First-principles data

Formula; Space group; Case; Theory; Mean atomic volume [Å³ per atom]; observed
strontium zinc niobate; P-3m1, No. 164; -; GGA-PBE; 13.3; -
W3TaC2N2; Pmm2, No. 25; -1% (001) biaxial strain; MACE-MPA-0 (machine-learned potential); 10.2; -
TlInS2; R-3m; -; r²SCAN; 24.3; volume 23.39 Å³/atom (diffraction)
1T-palladium ditelluride; -; +1.2% (0001) biaxial strain; r²SCAN; 25.3; unstrained PdTe2 (P-3m1): volume 23.90 Å³/atom (113 K, diffraction)